Calculated properties

Within r²SCAN, platinum dibismuthide (P-3m1) is found to have a cell volume per atom of 27.7 Å³/atom. In the lab, PtBi2 (Pa-3) shows a volume of 25.08 Å³/atom (diffraction).
Within PBE+D3(BJ), ordered GaSe0.875S0.125 (P3m1) (under biaxial strain of -1.2% in the (0001) plane) is found to have an average electron effective mass of 0.14 m_e.
Within PET-OMAD-S (machine-learned potential), the strontium zinc sulfide Sr2ZnS3 (Pnma) (+2.4% (001) biaxial strain, out-of-plane dimension fixed) is found to have an E_strained − E_unstrained of 9.313 meV atom⁻¹ and a ⟨σ_∥⟩ (tension positive) of 2.543 GPa.
Within PBE+D3(BJ), ordered VSe1.5Te0.5 (Pmn21) is found to have a cell volume per atom of 20.4 Å³/atom.
Within optB88-vdW, ordered WS0.5Se1.5 (Pmm2) is found to have a configurational energy (Pmn21 ordering taken as zero) of 0.835 meV atom⁻¹.
the tantalum aluminum carbide Ta2Al3C4 (P63/mmc) (+2% strain along the [1-100] axis, no transverse cell relaxation) was studied in r²SCAN, where its calculated E_gap equals 0.00 eV.
CaMnO6SrTi (Pmmm) (under biaxial strain of +1.5% in the (001) plane) was studied in GGA-PBEsol, where its largest Ti–ligand distance in the first coordination shell equals 1.941 Å and its perpendicular strain ε_⊥ along the (001) normal equals -0.964 %.
rock-salt zirconium monocarbide was studied in optB88-vdW, where its N(E) within ~0.2 eV of E_F equals 0.152 states/eV per atom and its Fermi velocity averaged over the Fermi surface equals 5.578 10⁵ m/s.
Within SevenNet-0 (machine-learned potential), BiRuTi2O6 (R3) is found to have a lowest optical phonon frequency at Γ (imaginary shown as negative) of 77.21 cm⁻¹.
Within PBE+rVV10L, the hafnium tungsten oxide HfW3O8 (C2/m) is found to have a N(E) within ~0.4 eV of E_F of 0.433 states/eV per atom.
Within GGA-PBEsol, the strontium hafnium copper germanide SrHfCu8Ge2 (Cmmm) (under biaxial strain of -1.6% in the (010) plane) is found to have a cell parameter a of 4.860 Å, a lattice parameter b of 8.776 Å, a c lattice constant of 8.064 Å, a ρ_calc of 8.881 g/cm^3, a mean nearest-neighbor separation of 2.513 Å and a minimum first-shell distance around Sr of 2.852 Å.
the potassium copper gallium hydride K2CuGaH6 (Fm-3m) (pressurized to 3 GPa) was studied in PBE+D3(BJ), where its calculated E_gap equals 0.00 eV.
HfSSe3V (P3m1) (non-spin-polarized) was studied in r²SCAN, where its N(E) within ~0.4 eV of E_F equals 0.450 states/eV per atom.
Within PET-OMAD-S (machine-learned potential), the cesium lead chloride Cs4PbCl6 (R-3c) (under biaxial strain of -2.4% in the (11-20) plane) is found to have a cell volume per atom of 35.8 Å³/atom.
Au2CuSn3 intermetallic (Cmc21) (+2% (001) biaxial strain, out-of-plane dimension fixed) was studied in GGA-PBE, where its mean nearest-neighbor separation equals 2.781 Å, its minimum first-shell distance around Au equals 2.721 Å and its largest Au–ligand distance in the first coordination shell equals 3.061 Å.
Within HSEsol, inverse perovskite Ba3OPb (Pm-3m) is found to have a calculated E_gap of 0.00 eV.
Within GGA-PBEsol, ZrTa intermetallic (R-3m) is found to have a formation energy of 0.24 eV atom⁻¹.
the strontium hafnium titanium oxide Sr3HfTi2O9 (P-3m1) (+3% (0001) biaxial strain, out-of-plane dimension fixed) was studied in GGA-PBEsol (remark: without LO-TO splitting), where its maximum zone-center phonon frequency (no LO-TO splitting) equals 780 cm⁻¹.
An ultrathin sheet of Bi2GeTe4 was studied in LDA (remark: doubtful), where its electron affinity (EA) equals 5.01 eV.
Within GGA-PBE, defect chalcopyrite zinc thiogallate is found to have a structural energy difference relative to the P-42m form of -7.94 meV atom⁻¹.
Within GFN1-xTB (tight binding), the tantalum tungsten molybdenum selenide TaWMo2Se8 (Pmm2) is found to have a N(E) within ~0.4 eV of E_F of 0.304 states/eV per atom.
CNZr3 (R3c) (under biaxial strain of +1.2% in the (0001) plane) was studied in GGA-PBEsol, where its N(E) within ~0.2 eV of E_F equals 0.791 states/eV per atom.
Within r²SCAN, MgPb2S2Se (P3m1) is found to have a calculated E_gap of 0.72 eV.
Ag3Cu3Sn2 (P-6m2) (+2.4% uniaxial strain along [1-100]) was studied in GGA-PBEsol, where its cell volume per atom equals 16.3 Å³/atom.
B-lanthana was studied in HSE06@PBE, where its calculated minimum direct energy gap equals 5.613 eV. Experimentally, La2O3 (C-form, Ia-3) has an optical gap of 5.6 eV (film, onset of strong absorption, UV absorption edge).
alpha-quartz SiO2 (P3221) (+2.4% biaxial strain in the (10-10) plane, other dimensions held) was studied in vdW-DF-cx, where its E_strained − E_unstrained equals 5.349 meV atom⁻¹ and its ⟨σ_∥⟩ (tension positive) equals 2.811 GPa.
Within GGA-PBE, the sodium indium bromide NaInBr4 (R-3m) is found to have a ρ_calc of 4.152 g/cm^3, a mean nearest-neighbor separation of 2.822 Å, a cell parameter a of 5.420 Å, a c lattice constant of 21.57 Å and a first-shell ⟨d⟩ at the Br site of 3.299 Å.
Within HSE06@PBE, cubic SZO (Pm-3m) is found to have a calculated E_gap of 5.18 eV.
Within r²SCAN+D3(BJ), demicheleite-(Br) (bismuth sulfide bromide) (uniaxial strain ε = +1.5% along [010]) is found to have a hole eff. mass (directional harmonic avg.) of 0.813 m_e, an E_strained − E_unstrained of 0.963 meV atom⁻¹ and a σ_uniaxial (tensile > 0) of 0.766 GPa.
Within GGA-PBE, MgZn2O3 (Cmc21) (+2% biaxial strain in the (010) plane) is found to have a largest O–ligand distance in the first coordination shell of 2.032 Å and a perpendicular strain ε_⊥ along the (010) normal of -2.015 %.
ordered In0.75Ga0.25N (P3m1) (uniaxial strain ε = -0.8% along [0001]) was studied in GGA-PBE, where its cell parameter a equals 3.500 Å, its c lattice constant equals 11.28 Å, its ρ_calc equals 6.523 g/cm^3, its mean nearest-neighbor separation equals 2.095 Å, its minimum first-shell distance around N equals 1.947 Å and its largest N–ligand distance in the first coordination shell equals 2.197 Å.
Within r²SCAN, Ta3NbCN3 (Cm) is found to have a N(E) within ~0.2 eV of E_F of 0.270 states/eV per atom.